First-principles data

compound & space group & theory & result & experimental value \\
\hline
hexagonal vanadium disilicide & - & PBE & average volume per atom 12.8 A^3/atom & volume = 12.82 Å³/atom (diffraction) \\
K$_2$Au$_2$SnS$_4$ & #2 & rVV10 & E$_f$ -0.72 eV atom⁻¹ & - \\
alpha-aluminum(III) oxide & #167 & vdW-DF2 & longitudinal elastic wave velocity 10.4 km/s; speed of sound (shear) 6.07 km/s; Debye temperature 958 K & longitudinal speed of sound = 10.845 km/s (polycrystal, 298 K, sintered, ultrasonic interference), transverse speed of sound = 6.38 km/s (α-corundum structure, polycrystal, bulk density 3.974 g/cm3), Debye temperature = 1029 K (corundum, polycrystal, 298 K, from elastic constants) \\
NaCeP$_2$Se$_6$ & #14 & PBEsol & average volume per atom 24.7 A^3/atom & volume = 25.52 Å³/atom (293 K, diffraction) \\
copper cobalt tin sulphide & #121 & r2SCAN+D4 & lattice parameter along the a axis 5.353 Å; c-axis length 10.671 Å & a = 5.396, c = 10.789 Å (X-ray powder diffraction) \\
α-copper(I) gallium oxide & - & r2SCAN+D4 & E$_f$ -1.54 eV atom⁻¹ & - \\
indium trichloride & #12 & LAK & lattice parameter along the a axis 6.538 Å; cell parameter along the b axis 11.267 Å; c-axis length 6.269 Å; crystallographic angle β 109.81 ° & a = 6.415, b = 11.09, c = 6.292 Å (229.99 K, X-ray diffraction, on the paper's own axes) \\
gamma-CuI & F-43m & r2SCAN+rVV10 & rigidity modulus μ of the isotropic aggregate 15.5 GPa; aggregate Young's modulus 41.8 GPa; isotropic Poisson's ratio 0.353; stiffness matrix element C11 59.2 GPa; stiffness matrix element C12 41.6 GPa; stiffness matrix element C13 41.6 GPa & C11 = 45.1 GPa (sphalerite), C12 = 30.7 GPa (sphalerite) \\